{"compound": "MoTe2", "space_group": "P2_1/m, monoclinic", "method": "r2SCAN+rVV10", "cell volume per atom [A^3/atom]": 26.1, "measured": "MoTe2 (P63/mmc): volume 24.96 Å³/atom (diffraction)"}